DFT results

At the PET-OMAD-S (machine-learned potential) level, alpha-WO₃ (space group P4/ncc) shows a volume of 13.7 Å³ per atom. In the lab, it shows a volume of 13.74 Å³/atom (diffraction).
At the DFT-PBE level, Mo1 O12 W3 (space group Pmm2) (uniaxial [010] strain of +2.4%) (remark: doubtful) shows a hole mass (harmonic mean over directions) of 1.694 m_e.
At the PET-OMAD-S (machine-learned potential) level, TaMoN2 (space group P-3m1) (+1.6% biaxial strain in the (10-10) plane) shows a volume of 10.4 Å³ per atom.
According to DFT-PBE, Mg3 Se1 Te2 (space group P3m1) has a formation energy of -0.98 eV per atom.
According to DFT-r2SCAN, cubic perovskite SrFeO3 (space group Pm-3m) (spins ferromagnetic) has a magnetic moment of 0.79 μB per atom. Experimentally, SrFeO3 (Pm-3m) has a saturation moment per atom of 0.7 μB (in a saturating field, 4 K, pulsed-field magnetization along [111]).
At the AM05 level, P1 Pb1 S1 Y1 (space group P4/mmm) ((001)-plane biaxial strain: +1.2%) shows a computed band gap of 0.00 eV.
At the PET-OMat-S (machine-learned potential) level, Ni2 Pd1 Pt1 Si4 (space group Pm) shows a volume of 13.7 Å³ per atom.
At the RPBE level, Pt1 Ru3 (space group Imm2) shows a computed band gap of 0.00 eV.
At the DFT-PBEsol level, KY2AgO4 (space group C2/m) (-0.8% biaxial strain in the (010) plane) shows a longest distance from Ag to its first shell of neighbours of 2.651 Å and a strain normal to the (010) plane of 0.496 %.
According to PET-OMat-S (machine-learned potential), Ta4Si3Ge (space group Pmmm) has a shear modulus (Hill average) of 76.55 GPa, a Young's modulus (Hill average) of 199.4 GPa, a Poisson's ratio (Hill average) of 0.302, a longitudinal speed of sound in a polycrystal of 4.889 km/s, a transverse speed of sound in a polycrystal of 2.602 km/s and an elastic Debye temperature of 342.3 K.
According to DFT-PBEsol, Al1 Ga3 N4 (space group Pmm2) has a volume of 11.1 Å³ per atom.
At the DFT (LDA) level, La1 O2 Se1 Ti1 (space group P4/mmm) (using the LaTiO₂S cell parameters) shows a density of states within about 0.2 eV of the Fermi level of 0.373 states/eV per atom.
According to MACE-MPA-0 (machine-learned potential), Co1 Ni2 Pt1 Si4 (space group Pm) has a formation energy of -0.56 eV per atom.
At the DFT-PBEsol level, C1 K4 Mo1 O6 (space group C2) shows a magnetic moment of 0.17 μB per atom.
At the PET-MAD-S 1.6+D3(BJ) (machine-learned potential) level, In2Ga3N5 (space group C2) shows a formation energy of -0.47 eV per atom.
At the DFT-PBEsol level, Sr2ZrHfO6 (space group Amm2) (at 4 GPa) shows an electron effective mass of 0.54 electron masses.
At the PET-MAD-S 1.6+D3(BJ) (machine-learned potential) level, AlBNSb (space group P-6m2) shows a lowest optical phonon at the zone centre (negative if imaginary) of -181.9 cm⁻¹.
According to optB86b-vdW, Al2 Ni1 Ta1 (space group I4̄m2) (uniaxial [001] strain of -4.5%) has a volume of 14.4 Å³ per atom.
At the DFT-PBE level, C3 N3 Nb1 Ta5 (space group Imm2) (remark: doubtful: it includes the strain energy of another functional's geometry) shows a formation energy of -0.82 eV per atom.
According to PET-OMat-S+D3(BJ) (machine-learned potential), Ga2S2Te (space group I41md) (at 2 GPa) has a volume of 23.5 Å³ per atom.
At the DFT (LDA) level, thortveitite-type Cd₂As₂O₇ ((001)-plane biaxial strain: +1.5%) shows a hole mass (harmonic mean over directions) of 1.656 m_e, an energy relative to the unstrained cell of 1.822 meV/atom and a mean in-plane stress, positive in tension of 1.442 GPa.
At the DFT-PBEsol level, Cl6 Cs2 Ge1 (space group Fm3̄m) ((001)-plane biaxial strain: -0.75%) shows a density of 3.471 g/cm³, a mean distance to the nearest neighbour of 2.595 Å, a shortest distance from Cs to its first shell of neighbours of 3.590 Å, a longest distance from Cs to its first shell of neighbours of 3.615 Å and a strain normal to the (001) plane of 0.711 %. Experimentally, unstrained Cl6 Cs2 Ge1 ((NH4)2PtCl6 type, Fm-3m) has a density of 3.45 g/cm³ (single crystal).
According to PBE+D3(BJ), Al1 P1 S2 Te2 (space group C2) (remark: without LO-TO splitting) has a highest zone-center phonon of 511 cm⁻¹.
At the DFT-PBE level, Hg5 S3 Te2 (space group I4̄m2) shows a volume of 30.7 Å³ per atom.
According to WC, Pb2 S1 Se1 (space group P4/nmm) ((001)-plane biaxial strain: +0.75%) has an electron effective mass of 0.13 electron masses.
At the PW91 level, B1 Li1 S2 (space group R3m) (pressure: 6 GPa) shows a volume of 14.1 Å³ per atom.
At the MACE-MPA-0 (machine-learned potential) level, Ni3 O6 Te1 (space group R3) shows a volume of 10.7 Å³ per atom. Experiment gives it a volume of 10.34 Å³/atom (diffraction).
At the BLYP level, As2 Ga3 In1 P2 (space group Pmm2) ((001)-plane biaxial strain: +1%) shows a hole mass (harmonic mean over directions) of 0.112 m_e.
At the MACE-MPA-0 (machine-learned potential) level, Ca1 O6 Zn5 (space group Cm) shows a bulk modulus of 112 GPa.
At the SevenNet-0 (machine-learned potential) level, Al1 As5 Ga4 (space group Imm2) (uniaxial [100] strain of -0.75%) shows a volume of 23.7 Å³ per atom.
According to DFT-PBEsol, Ge1 N8 Si5 (space group R3̄m) ((0001)-plane biaxial strain: -1%) has a lattice constant a of 5.473 Å, a lattice constant c of 13.64 Å, a density of 4.577 g/cm³, a mean distance to the nearest neighbour of 1.806 Å, a shortest distance from N to its first shell of neighbours of 1.764 Å and a longest distance from N to its first shell of neighbours of 1.943 Å.
According to SevenNet-l3i5 (machine-learned potential), Li1 Nb1 O6 Sr3 (space group R3̄c) has a shear modulus (Hill average) of 45.37 GPa, a Young's modulus (Hill average) of 116.5 GPa, an elastic constant C11 of 161.6 GPa, an elastic constant C12 of 74.83 GPa, an elastic constant C13 of 43.42 GPa and an elastic constant C33 of 165.2 GPa.